tetragonal intermetallic Li₅MgSn₂ (I4̄2d) | r²SCAN | volumetric mass density: 3.31 g cm⁻³ | energy relative to competing phases: 0 meV atom⁻¹ | atomisation energy per atom: 2.44 eV/atom | DOS(EF): 0.28 per eV per atom
MgMo2Pt (F-43m) | r²SCAN | volumetric mass density: 10.93 g cm⁻³ | energy relative to competing phases: 448 meV atom⁻¹ | atomisation energy per atom: 4.67 eV/atom | DOS(EF): 0.35 per eV per atom
LN-type zinc metastannate | HSE06 | calculated minimum direct band gap: 3.20 eV; vs experiment: band gap = 3.4 eV
Na2SnSeCl2 (P4/nmm) | r2SCAN+rVV10 | volumetric mass density: 3.53 g cm⁻³ | atomisation energy per atom: 3.37 eV/atom
cubic thorium monoarsenide (Fm3̄m) | PET-MAD, Reuss's bound at 300 K, on a structure that the potential relaxed and DFT didn't | Reuss-averaged bulk modulus BR at room temperature (ML potential): 94.7 GPa; vs experiment: bulk modulus = 118 GPa (high-pressure X-ray diffraction)
orthorhombic Ba₃SbI₃ (Pmmm) | an optimally tuned hybrid (PBE-based, with a spin-orbit correction) | calculated Eg^dir − Eg (optimally tuned hybrid): 0.08 eV
LiBaSb (Pnma) | r2SCAN+rVV10 | electron density-of-states effective mass: 0.59 mₑ | lightest principal electron mass: 0.28 mₑ | largest principal value of the conduction-band effective mass tensor: 1.11 mₑ | splitting between the lowest and next conduction bands at the conduction band minimum: 0.41 eV | m*_DOS,h: 0.62 mₑ | lowest hole effective mass in any crystal direction: 0.36 mₑ
rhombohedral barium silver telluride BaAg₄Te₃ (R3̄m) | r2SCAN+rVV10 | calculated minimum direct band gap: 0.33 eV
orthorhombic lanthanum iridium boride LaIrB (Cmce) | r²SCAN | spin polarization of the current (negative for minority spin): 0.0 % | lowest Drude plasma frequency in any crystal direction: 2.43 eV | largest principal value of the plasma frequency tensor: 2.80 eV | ρλ product: 25.5 10⁻¹⁶ Ω m² | ρλ along the best axis: 21.8 10⁻¹⁶ Ω m² | resistivity scaling figure of merit ρ0 × λ (worst axis): 27.9 10⁻¹⁶ Ω m²
trigonal Ca₃TeBr₄ (P3̄m1), temperature: 300, carriers: holes, doping: 19 | strained cells' stresses (r2SCAN+D3) | longitudinal modulus used as AMSET input: 33 GPa
orthorhombic sodium lithium uranium oxide NaLiUO₄ (Pmc2₁) | r²SCAN | formation enthalpy: -2.83 eV/atom
BaTiF6 (R-3m) | r2SCAN+rVV10 | formation enthalpy: -4.01 eV/atom
tetragonal zinc tin telluride ZnSnTe₅ (I4̄) | r2SCAN+rVV10 | volumetric mass density: 5.95 g cm⁻³ | energy relative to competing phases: 36 meV atom⁻¹ | atomisation energy per atom: 2.72 eV/atom
W2Se3S (P-6m2) | HSE06 | calculated minimum direct band gap: 1.06 eV
monoclinic (HF)₂(OF₂) (Cm) | r2SCAN+rVV10 | net magnetic moment μ: 0.00 μB/atom
trigonal lithium thorium phosphide Li₂ThP₂ (P3̄m1) | HSE06+D3 | calculated band gap: 1.61 eV
LiTaN2 (P63/mmc) | r2SCAN+rVV10 | net magnetic moment μ: 0.00 μB/atom
monoclinic sodium hafnium sulfide NaHf₂S₄ (P2/m) | r²SCAN | energy width ΔE of the transparent range above the lowest plasmon resonance: 1.13 eV | spectral width of the hyperbolic region: 1.01 eV | CIELAB chroma: 20 | CIELAB lightness: 49 | a* (redness/greenness): 2 | CIELAB b*: -20
orthorhombic scandium molybdenum gallium boride ScMo₂GaB₄ (Pmmm) | r²SCAN | volumetric mass density: 6.90 g cm⁻³ | atomisation energy per atom: 5.88 eV/atom | DOS(EF): 0.496 per eV per atom
NiAs-type MnSe (P63/mmc) | r²SCAN | net magnetic moment μ: 0.00 μB/atom
Ta2MoH2 (Imm2), element: H | PBEsol, harmonic | 1D u_rms (H, 298 K, PBEsol): 0.127 Å
BaMgF4 (Cmc21) | r2SCAN, for one domain at 0 K | unsigned longitudinal piezoelectric modulus d in the c direction: 9.0 pC/N
Ca2Pd2Cd (Immm) | linear response in PBEsol | dimensionless e-ph coupling constant: 0.18
LiInTiS4 (Imma) | r²SCAN (remark: without LO-TO splitting) | maximum zone-center phonon frequency (no LO-TO splitting): 376 cm^-1